Calculations on SrAuSi3 (I4mm) with PBE+D3 yield an energy of formation of -0.40 eV/atom.
With Tersoff (force field), we obtain for hexagonal-diamond Ge (P63/mmc) (+0.5% uniaxial strain along [11-20]) a lowest optical phonon at the zone centre (negative if imaginary) of 110.3 cm⁻¹.
With PBE+U, we obtain for DyEuOsB2 (Pnma) a volume of 19.4 Å³/atom.
In experiments on Zr (P63/mmc), the volume is 23.28 Å³/atom (diffraction). Calculations on alpha-Zr (P6_3/mmc) with rSCAN yield a volume of 23.4 Å³/atom.
Calculations on ordered GeZr0.5Ti0.5O3 (I4mm) with mBJ yield a mean electron mass of 0.46 m_e.
With MS2, we obtain for chalcopyrite MgSiAs2 a volume of 23.4 Å³/atom.
Calculations on TiSnSi2O8 (Pmmm) with DFT-PBE yield an energy of formation of -2.22 eV/atom.
Calculations on Ge2CO2 (I-4m2) (+1% biaxial strain in the (001) plane) with SevenNet-l3i5+D3(BJ) (machine-learned potential) (remark: doubtful: it relaxed to a cell whose proportions differ from the given one's by over 8%; without LO-TO splitting) yield a top optical phonon of 683 cm-1.
With MACE-MPA-0+D3(BJ) (machine-learned potential), we obtain for ordered MoS0.25Se0.25Te1.5 (Pm) a volume of 23.2 Å³/atom.
With DFT-PBEsol, we obtain for TiTaC (Imma) a lattice constant a of 6.137 Å, a lattice constant b of 6.177 Å, a lattice constant c of 8.357 Å, a density of 10.10 g/cm³, a mean distance to the nearest neighbour of 2.115 Å and a shortest distance from Ti to its first shell of neighbours of 2.112 Å.
With AM05, we obtain for indium oxide (In2O) (Pn-3m) a lowest optical phonon at the zone centre (negative if imaginary) of -89.98 cm⁻¹.
With optB88-vdW, we obtain for PbGe5C2 (P3m1) an energy of formation of 1.11 eV/atom.
Measurements on unstrained HgGa2Se4 (I-4) find a band gap of 1.8 eV (powder, 295 K, diffuse reflectance). Calculations on defect chalcopyrite HgGa2Se4 (I-4) (+1.5% uniaxial strain along [001]) with GW (G₀W₀@PBE) yield a calculated band gap of 1.79 eV.
With r2SCAN+rVV10, we obtain for Y2Ge2Te5 (P-3m1) (P-3m1 configuration, 43% heteroatomic pairs) (remark: doubtful: it includes the strain energy of another functional's geometry) an energy relative to the P-3m1 order with 29% unlike pairs of 17.67 meV/atom.
Calculations on lead germanide (PbGe7) (P3m1) (uniaxial strain ∥ [1-100]: +3.6%) with GFN1-xTB (tight binding) yield a calculated band gap of 0.00 eV.
With hybrid DFT (HSE06), we obtain for GaAl2NP2 (I-4m2) a calculated smallest direct gap of 1.140 eV.
With GFN1-xTB (tight binding), we obtain for ordered Ga0.5Al0.5P0.75Sb0.25 (Pm) a shear modulus (Hill average) of 33.99 GPa, a Young's modulus (Hill average) of 87.56 GPa, a Poisson's ratio (Hill average) of 0.288, a Vickers hardness (empirical estimate) of 5.133 GPa, a longitudinal speed of sound in a polycrystal of 5.557 km/s and a transverse speed of sound in a polycrystal of 3.033 km/s.
In the lab, unstrained C (Fd-3m) shows a smallest direct gap of 7.3 eV (ultraviolet reflectance with Kramers-Kronig analysis). Calculations on C (Fd-3m) (+3.6% biaxial strain in the (001) plane, other dimensions held) with PBEsol0 yield a calculated smallest direct gap of 6.874 eV.
With rSCAN, we obtain for Li2TaTe2 (P-4m2) (remark: doubtful: it includes the strain energy of another functional's geometry) an energy of formation of -0.27 eV/atom.
Calculations on titanium oxide (TiO2) (Pca2_1) (external pressure of 10 GPa) with SCAN (remark: doubtful: it includes the strain energy of another functional's geometry) yield an enthalpy relative to the P21/c structure of 30.08 meV/atom.
In experiments on unstrained Cu2O (Pn-3m), the band gap is 2.16 eV. With PBE0, we obtain for Cu2O (Pn-3m) (+3% uniaxial strain along [111], other dimensions held) a calculated smallest direct gap of 2.511 eV.
With CHGNet 0.3.0 (machine-learned potential), we obtain for cubic SrHfO3 (Pm-3m) a volume of 14.2 Å³/atom.
With PBE+D3(BJ), we obtain for LiGaNCl (R3m) a volume of 13.2 Å³/atom.
Calculations on ZrOS (P3m1) with vdW-DF yield an energy of formation of -2.60 eV/atom.
Calculations on Na3OCl (Pm-3m) (-1% equibiaxial strain in (001)) with DFT (r2SCAN) yield an energy relative to the unstrained cell of 1.049 meV/atom and a mean in-plane stress, positive in tension of -0.966 GPa.
Calculations on Ta2WCN2 (P3m1) with DFT-PBEsol yield a calculated band gap of 0.00 eV.
With DFT-PBE, we obtain for GaAlNP (Pmm2) (+0.5% biaxial strain in the (010) plane) a longest distance from N to its first shell of neighbours of 2.093 Å.
With PET-MAD-S 1.6+D3(BJ) (machine-learned potential), we obtain for indium gallium aluminum nitride (In2GaAl3N6) (P31c) a longitudinal speed of sound in a polycrystal of 7.685 km/s, a transverse speed of sound in a polycrystal of 4.225 km/s and an elastic Debye temperature of 611.0 K.
With DFT-PBE, we obtain for a sheet of TaWS2Se2 (+1% biaxial strain in its plane) a density of states within about 0.2 eV of the Fermi level of 0.461 states/eV per atom.
With DFT (r2SCAN), we obtain for tantalum platinum silicide (TaPt7Si8) (Pm) a density of states within about 0.4 eV of the Fermi level of 0.286 states/eV per atom.
Calculations on H3AlSe3 (P2_12_12_1) with DFT-PBE yield a density of 3.653 g/cm³, a mean distance to the nearest neighbour of 1.663 Å, a lattice constant a of 6.979 Å, a lattice constant b of 6.982 Å, a lattice constant c of 9.959 Å and a mean distance from the Se site to its first shell of neighbours of 1.510 Å.
In experiments on La2TiCoO6 (P21/c) at ambient pressure, the ordered moment is 2.88 μB (for Co, 1.5 K, neutron powder diffraction). With DFT (r2SCAN), we obtain for lanthanum titanium cobalt oxide (La2TiCoO6) (Fm-3m) (external pressure of 16 GPa) a density of states within about 0.2 eV of the Fermi level of 0.205 states/eV per atom, a spin polarisation near the Fermi level of 99.98 % and a largest spin moment on one atom of 0.947 μB.